PBEsol gives HfU3N4 (Pm-3m) a volume of 13.3 Å³/atom. Experiment gives Ni2SiO4 (Pnma) an ordered moment of 2.03 μB (for Ni, 2 K, neutron powder diffraction). DSH gives cubic Ni₂SiO₄ (Fd-3m) a theoretical widest gap near the Fermi level of 5.896 eV, a theoretical gap between filled and empty levels of 5.896 eV and a largest spin moment on one atom of 1.831 μB. r2SCAN+SOC gives a neutral Ti vacancy defect (site 1 of 2) in rhombohedral TiMoC (R3m) (simulation box of 24 atoms) a density of states within about 0.4 eV of the Fermi level of 0.675 states/eV per atom. r2SCAN+SOC gives Ir-site In in pyrochlore Y₂Ir₂O₇ (substitution level 1/8) a substitution energy of -1.69 eV. HISS predicts that neutral antisite Cs on the K sublattice in trigonal CsK₂Br₃ (P-3m1) (simulation box of 24 atoms) has a theoretical widest gap near the Fermi level of 6.023 eV and a theoretical gap between filled and empty levels of 6.023 eV. TASK gives K-site Sr (9-fold site) in trigonal KInBr₃ (P-3) (substitution level 1/8) a net spin moment of the cell of 1 μB and a largest spin moment on one atom of 0.251 μB. r2SCAN predicts that neutral antisite Co on the Al sublattice (next to 4 Al, 2 Co and 6 Nb) in orthorhombic NbCoAl (Amm2) (36-site supercell, all Δμ = 0 relative to the elemental phases) has a formation energy of 0.95 eV. HSE06 gives a neutral As vacancy defect in hexagonal SrAl₂As₂ (P6₃/mmc) (simulation box of 40 atoms) a theoretical gap between filled and empty levels of 0.000 eV.